First-principles data

formula & symmetry & case & theory & remark & result & observed \\
\hline
trigonal Al2Ga2N3As & P3m1 & -2% uniaxial strain along [11-20] & PBE+D4 & - & average volume per atom 13 Å^3/atom & - \\
TiMoIr4 & F-43m & - & PET-OMat-S (machine-learned potential) & - & formation energy from the elements -0.1 eV/atom & - \\
monoclinic MnPS3 & C2/m & - & HSE03 & - & calculated minimum vertical band gap 2.551 eV; maximum spin magnetic moment on a single atom 4.451 μ_B & band gap = 3.0 eV (monoclinic), ordered moment = 4.43 μB (for Mn, by neutron diffraction) \\
Y2ScGaN4 & Cm & - & LDA (VWN) & - & electron band mass 0.31 m_0 & - \\
trigonal ZnCdSSe & P3m1 & -1.2% biaxial strain in the (0001) plane & SevenNet-0 (machine-learned potential) & - & E_strain 2.149 meV/atom; average in-plane stress (tensile positive) -1.173 GPa & - \\
In2GaPAs2 & P3m1 & - & PET-OMat-S (machine-learned potential) & without LO-TO splitting & maximum zone-center phonon frequency (no LO-TO splitting) 325 cm^-1 & - \\
B2 FeCo & Pm-3m & - & LDA & without LO-TO splitting & maximum zone-center phonon frequency (no LO-TO splitting) 245 cm^-1 & - \\
monoclinic ordered Ga1.5Al0.5O3 & Cm & -0.5% biaxial strain in the (001) plane & GFN1-xTB (tight binding) & - & E_strain 0.439 meV/atom; average in-plane stress (tensile positive) -1.296 GPa & - \\
orthorhombic VTaP2 & Pmm2 & - & LDA & - & electronic DOS in a window of about ±0.2 eV centered on the Fermi energy 0.251 states/eV per atom & - \\
Ir & - & - & PBEsol & doubtful & θD^el 447.4 K & Debye temperature = 420 K (calorimetric, limit T to 0 K) \\
orthorhombic FeNa2O3 & Cmc2_1 & +0.5% biaxial strain in the (001) plane & PBEsol & - & maximum spin magnetic moment on a single atom 2.607 μ_B; E_strain 0.146 meV/atom; average in-plane stress (tensile positive) 0.483 GPa & - \\
CuPt-ordered Ga2AsSb & R3m & - & PBEsol & doubtful: it includes the strain energy of another functional's geometry & formation energy from the elements -0.2 eV/atom & - \\
cubic SrTiO3 & Pm-3m & +0.8% uniaxial strain along [110] & PBEsol & - & calculated energy band gap 1.8 eV & unstrained SrTiO3 (Pm-3m): band gap = 3.2 eV (298 K) \\
monoclinic NbTaO5 & Pm & - & PBE+U & - & average volume per atom 14 Å^3/atom & - \\
tetragonal Ni6ZrCaB & P4mm & - & PBE & - & electronic DOS in a window of about ±0.2 eV centered on the Fermi energy 0.409 states/eV per atom & - \\
monoclinic SnIn2Ag2 & Cm & +2% biaxial strain in the (100) plane & PBEsol & - & average volume per atom 21 Å^3/atom & - \\
trigonal ordered InSe0.25S0.75 & P3m1 & - & GW (G0W0@PBE) & - & calculated minimum vertical band gap 1.351 eV & - \\
hcp Pd & P6_3/mmc & - & optB86b-vdW & - & lowest optical phonon frequency at Γ (imaginary shown as negative) 65.73 cm^-1 & - \\
NbN & Fm-3m & on the lattice of HfN & PET-OMAD-S (machine-learned potential) & - & Voigt–Reuss–Hill shear modulus 109.3 GPa; VRH Young's modulus 281.8 GPa; elastic stiffness constant C11 415.1 GPa; elastic stiffness constant C12 126.3 GPa; elastic stiffness constant C44 90.64 GPa; polycrystalline Poisson's ratio ν (Hill average) 0.289 & unstrained NbN (Fm-3m): shear modulus = 165 GPa (Voigt average of elastic constants measured by neutron scattering), Young's modulus = 400 GPa (sound velocity), C11 = 608 GPa (295 K, neutron scattering), C12 = 134 GPa (295 K, neutron scattering), C44 = 117 GPa (295 K, neutron scattering), Poisson's ratio = 0.26 (sound velocity) \\
InGaP2 & P3m1 & +1.6% biaxial strain in the (0001) plane, other dimensions held & HSE06@PBE & - & calculated energy band gap 1.2 eV & unstrained Ga0.5In0.5P (alloy, F-43m): band gap = 1.98 eV \\
TlGeI3 & R3m & - & HSE06@PBE & - & calculated energy band gap 1.3 eV & - \\
trigonal ordered Sn0.25Si0.25Ge0.5 & P3m1 & - & PBE & - & average volume per atom 26 Å^3/atom & - \\
MgCdZnO3 & Cm & -1.5% biaxial strain in the (001) plane & PBE & - & calculated energy band gap 0.8 eV & - \\
tetragonal TaFeCa2O6 & P4/mmm & - & PBEsol & doubtful: it includes the strain energy of another functional's geometry & formation energy from the elements -2.6 eV/atom & - \\